Calculated properties

Within r²SCAN, Ti2NbPt (No. 225) (remark: without LO-TO splitting) is found to have a highest optical phonon frequency at Γ of 245 cm-1.
Pb2Zn2S3Se (No. 156) was studied in PET-OMat-S (machine-learned potential) (remark: without LO-TO splitting), where its highest optical phonon frequency at Γ equals 292 cm-1.
strontium metaniobate (SrNb2O6) (No. 123) (+2.25% biaxial strain in the (001) plane) was studied in GGA-PBEsol (remark: without LO-TO splitting), where its highest optical phonon frequency at Γ equals 867 cm-1.
Within GGA-PBE, NaScZr2O6 (No. 38) (remark: without LO-TO splitting) is found to have a highest optical phonon frequency at Γ of 777 cm-1.
Within PET-OMAD-S (machine-learned potential), CaSrSn2O6 (P4/mmm) (at 4 GPa) (remark: without LO-TO splitting) is found to have a highest optical phonon frequency at Γ of 836 cm-1.
Hg2SSe (No. 115) (+1% biaxial strain in the (001) plane) was studied in GGA-PBE (remark: without LO-TO splitting), where its highest optical phonon frequency at Γ equals 206 cm-1.
Within GGA-PBEsol, YScAlN3 (P3m1) (+1% biaxial strain in the (0001) plane) (remark: without LO-TO splitting) is found to have a highest optical phonon frequency at Γ of 648 cm-1.
CaZrO2F2 (R3m) was studied in SevenNet-0 (machine-learned potential) (remark: without LO-TO splitting), where its highest optical phonon frequency at Γ equals 658 cm-1.
A sheet of InI (-0.5% uniaxial strain in its plane, at right angles to a shortest lattice vector) was studied in PET-OMAD-S (machine-learned potential) (remark: without LO-TO splitting), where its highest optical phonon frequency at Γ equals 101 cm-1.
Within EAM (force field), CoPd2Ni (P2/m) (remark: without LO-TO splitting) is found to have a highest optical phonon frequency at Γ of 262 cm-1.
PdNi (No. 164) was studied in GGA-PBEsol (remark: without LO-TO splitting), where its highest optical phonon frequency at Γ equals 275 cm-1.
Within GGA-PBEsol, MoWO6 (P4mm) (remark: without LO-TO splitting) is found to have a highest optical phonon frequency at Γ of 1009 cm-1.
In2AlSbAs2 (No. 44) was studied in GGA-PBEsol (remark: without LO-TO splitting), where its highest optical phonon frequency at Γ equals 336 cm-1.
Within PET-MAD-S 1.6+D3(BJ) (machine-learned potential), BiSbSeTe2 (No. 160) (remark: without LO-TO splitting) is found to have a highest optical phonon frequency at Γ of 175 cm-1.
cobalt distannide (CoSn2) (No. 140) (+3% biaxial strain in the (001) plane) was studied in r²SCAN (remark: without LO-TO splitting), where its highest optical phonon frequency at Γ equals 216 cm-1.
W2PtAl5 (No. 123) was studied in PET-OMat-S (machine-learned potential) (remark: without LO-TO splitting), where its highest optical phonon frequency at Γ equals 347 cm-1.
Within r²SCAN, ThGa2 (No. 141) (+1.6% biaxial strain in the (001) plane, other dimensions held) (remark: without LO-TO splitting) is found to have a highest optical phonon frequency at Γ of 257 cm-1.
Within Tersoff (force field), GeSi3 (No. 156) (+3% biaxial strain in the (0001) plane, other dimensions held) (remark: without LO-TO splitting) is found to have a highest optical phonon frequency at Γ of 483 cm-1. When Si0.75Ge0.25 (diamond-type random alloy, Fd-3m) is measured, the highest zone-centre phonon is 502 cm⁻¹ (film, 300 K, Raman scattering).
boron nitride (BN) (No. 187) was studied in rVV10 (remark: without LO-TO splitting), where its highest optical phonon frequency at Γ equals 1329 cm-1. When BN (hexagonal, AA' stacking, P63/mmc) is measured, the highest zone-centre phonon is 1366 cm⁻¹ (Raman spectroscopy).
alpha-yttrium trialuminide was studied in PET-OMAD-S (machine-learned potential) (remark: without LO-TO splitting), where its highest optical phonon frequency at Γ equals 314 cm-1.
wurtzite magnesium monoxide was studied in r²SCAN (remark: without LO-TO splitting), where its highest optical phonon frequency at Γ equals 539 cm-1. As measured, MgO (rocksalt, Fm-3m) has a highest zone-centre phonon of 396.5 cm⁻¹ (single crystal, 295 K, infrared reflectance).
Within GGA-PBEsol, B2 TaMo (remark: without LO-TO splitting) is found to have a highest optical phonon frequency at Γ of 229 cm-1.
Within MACE-MPA-0 (machine-learned potential), TaZrSi2 (No. 166) (remark: without LO-TO splitting) is found to have a highest optical phonon frequency at Γ of 347 cm-1.
Within GGA-PBE, Sc3AlGaN5 (Imm2) (+0.75% biaxial strain in the (010) plane) (remark: without LO-TO splitting) is found to have a highest optical phonon frequency at Γ of 649 cm-1.
FePtCo (No. 156) was studied in PET-OMat-S (machine-learned potential) (remark: without LO-TO splitting), where its highest optical phonon frequency at Γ equals 255 cm-1.
tetragonal molybdenum digermanide (+0.5% biaxial strain in the (001) plane) was studied in GGA-PBE (remark: without LO-TO splitting), where its highest optical phonon frequency at Γ equals 247 cm-1.
Within LDA, hexagonal molybdenum monophosphide (at 5 GPa) (remark: without LO-TO splitting) is found to have a highest optical phonon frequency at Γ of 434 cm-1. When MoP (P-6m2) at ambient pressure is measured, the highest zone-centre phonon is 409 cm⁻¹ (single crystal, Raman at room temperature).
Ga4TeSe3 (No. 156) (+2.4% uniaxial strain along [11-20], other dimensions held) was studied in SevenNet-l3i5+D3(BJ) (machine-learned potential) (remark: without LO-TO splitting), where its highest optical phonon frequency at Γ equals 268 cm-1.
Within GGA-PBEsol, LiPdGa2 (No. 225) (remark: without LO-TO splitting) is found to have a highest optical phonon frequency at Γ of 374 cm-1.
Within GGA-PBEsol, Ti2N2O (Cmc21) (remark: without LO-TO splitting) is found to have a highest optical phonon frequency at Γ of 871 cm-1.
Within LDA, alpha-ditantalum carbide (remark: without LO-TO splitting) is found to have a highest optical phonon frequency at Γ of 682 cm-1.
CsNaH2O2 (No. 6) was studied in MACE-MPA-0 (machine-learned potential) (remark: doubtful: it relaxed to a cell whose proportions differ from the given one's by over 8%; without LO-TO splitting), where its highest optical phonon frequency at Γ equals 3706 cm-1.